First-principles data

We ran GGA-PBEsol on C5 Ge1 Pb5 Sn1 in Cm, monoclinic (+2% biaxial strain in the (001) plane) and found that its energy difference ΔE with respect to the unstrained lattice is 8.574 meV/atom and its mean in-plane stress σ∥ (positive = tensile) is 3.444 GPa.
We ran SevenNet-l3i5+D3(BJ) (machine-learned potential) on S1 Se1 W1 in P-3m1, trigonal and found that its mean atomic volume is 18 Å3/atom.
As measured, NiSe (R3m) has a = 10.005, c = 3.351 Å (millerite type, below room temperature, hexagonal cell, X-ray diffraction) and a density of 7.114 g/cm³ (γ, millerite type, powder, X-ray). We ran GGA-PBEsol on NiSe in R3m and found that its a is 9.838 Å, its c-axis lattice parameter is 3.291 Å, its crystal density is 7.458 g/cc and its average nearest-neighbor distance is 2.341 Å.
When silicon dioxide (SiO₂) in C2/c, monoclinic is calculated with r2SCAN meta-GGA (remark: doubtful), the harmonic mean of the directional hole effective masses is 2.766 mₑ.
We ran r2SCAN meta-GGA on CsFeAlF6 in Imma and found that its maximum local spin moment is 3.700 μB.
When CeCdCuO4 in I4mm (+0.5% uniaxial strain along [110]) is calculated with r2SCAN meta-GGA, the mean atomic volume is 13 Å3/atom.
When O6 Sb1 Sn2 V1 in Amm2, orthorhombic is calculated with rev-vdW-DF2, the calculated band gap is 1.1 eV.
We ran DFT-LDA on an ultrathin sheet of indium monotelluride (InTe) (on the lattice of InSe) and found that its electron affinity (EA) is 3.8 eV.
When As2 Ba1 Pd2 in C2/m, monoclinic (on the lattice of BaNi2As2) is calculated with DFT-LDA, the density of states N(E) averaged over approximately EF ± 0.2 eV is 0.626 states/eV per atom.
We ran r2SCAN meta-GGA on CsCl-type LiHg (+1.5% uniaxial strain along [110]) (remark: without LO-TO splitting) and found that its maximum zone-center phonon frequency (no LO-TO splitting) is 266 cm⁻¹.
We ran GGA-PBE on Cd1 S1 Se1 Zn1 in Pmm2, orthorhombic (-1.6% biaxial strain in the (001) plane) and found that its electron band mass is 0.10 mₑ.
When an ultrathin sheet of copper(II) oxide (CuO) (+2.4% uniaxial strain in its plane, at right angles to a shortest lattice vector, other dimensions held) is calculated with revPBE, the calculated band gap is 0.0 eV.
In experiments on SrTiO3 (tausonite, cubic perovskite, Pm-3m) at ambient pressure, the density is 5.12 g/cm³. We ran GGA-PBEsol on STO (SrTiO₃) in P4mm, tetragonal (at 3 GPa) and found that its a is 3.876 Å, its c-axis lattice parameter is 3.875 Å, its crystal density is 5.235 g/cc, its average nearest-neighbor distance is 2.090 Å, its largest Ti–ligand distance in the first coordination shell is 1.952 Å and its (V − V0)/V0 is -1.694 %.
Experiment gives unstrained NiS (R3m) a volume of 13.96 Å³/atom (diffraction). We ran PET-MAD-S 1.6 (machine-learned potential) on millerite (nickel monosulfide) (+1% biaxial strain in the (0001) plane) and found that its mean atomic volume is 14 Å3/atom.
We ran HSEsol on InAlPAs in P3m1 and found that its calculated min. direct gap is 1.346 eV.
We ran r2SCAN meta-GGA on Co2 Fe1 Pd1 in I4/mmm, tetragonal (+1.2% biaxial strain in the (001) plane) and found that its a is 3.705 Å, its c-axis lattice parameter is 7.236 Å, its crystal density is 9.363 g/cc, its average nearest-neighbor distance is 2.589 Å, its shortest bond length from Fe to its first coordination sphere is 2.589 Å and its largest Fe–ligand distance in the first coordination shell is 2.620 Å.